First-principles data

ordered Sn0.5Ge0.5O2 (Cmmm, orthorhombic) by MACE-MPA-0+D3(BJ) (machine-learned potential) -> ΔE_f -1.87 eV per atom
eta-TiNi3 (P63/mmc) by MACE-MPA-0 (machine-learned potential) -> ΔE_f -0.47 eV per atom [measured: formation enthalpy -0.3635 eV/atom]
HfWSe4 (Cm, monoclinic), two-dimensional (2D) nanosheet, number of layers: 1 by r2SCAN+D3(BJ) -> ΔE_f -0.79 eV per atom
ordered CdTe0.25Se0.75 (P-43m, cubic) by vdW-DF-cx -> ΔE_f -0.43 eV per atom
ordered In0.5Ga0.5Se (Pmn2_1, orthorhombic) by MACE-MPA-0+D3(BJ) (machine-learned potential) -> ΔE_f -0.55 eV per atom
orthorhombic PtSi by SevenNet-l3i5 (machine-learned potential) -> ΔE_f -0.68 eV per atom [measured: formation enthalpy -120 kJ/mol (298.15 K)]
HgCdSTe (R3m) by PET-OMat-S (machine-learned potential) -> ΔE_f -0.33 eV per atom
ordered Al0.5In0.25Ga0.25Te0.5Se0.5 (C2, monoclinic) by DFT-r2SCAN (remark: doubtful: it includes the strain energy of another functional's geometry) -> ΔE_f -0.39 eV per atom